Simulation summary

[r²SCAN] copper(I) selenide (P-3m1), (0001) surface: ionization potential = 4.69 eV
[r²SCAN+rVV10] Rb6PtTe2 (Immm), (101) surface: ionization potential = 2.85 eV
[r²SCAN+rVV10] zinc tin phosphide (P31m), (10-10) surface: ionization potential = 4.94 eV [experiment: ZnSnP2 (I-42d): ionisation energy 5.2 eV]
[r²SCAN+rVV10] AgBiS2 (R-3m), (10-14) surface: ionization potential = 4.58 eV
[r²SCAN] 2H delafossite AuAlO2, (10-10) surface: ionization potential = 4.78 eV
[r²SCAN] LaAsS (Pnma), (100) surface: ionization potential = 5.25 eV
[r²SCAN+rVV10] PdSn4Te4 (P-43m), (100) surface: ionization potential = 4.26 eV
[r²SCAN+rVV10] SrAg2SiS4 (I222), (100) surface: ionization potential = 5.25 eV
[r²SCAN+rVV10] MgBe2S3 (Cmc21), (100) surface: ionization potential = 7.19 eV
[r²SCAN+rVV10] cesium metatitanate (Cmcm), (100) surface: ionization potential = 3.55 eV
[GGA-PBEsol] BaZnO2 (P3121), (01-12) surface: ionization potential = 4.39 eV
[r²SCAN] GaAl2BO6 (Pnma), (101) surface: ionization potential = 7.22 eV
[r²SCAN+rVV10] actinium oxide (P-3m1), (01-11) surface: ionization potential = 4.68 eV
[r²SCAN+rVV10] K2HgCdF6 (P21/c), (100) surface: ionization potential = 7.07 eV
[r²SCAN] CaLa2Co2ThO8 (P4/mmm), (001) surface: ionization potential = 3.83 eV
[r²SCAN+rVV10] MgSnSe2 (Pnma), (001) surface: ionization potential = 5.47 eV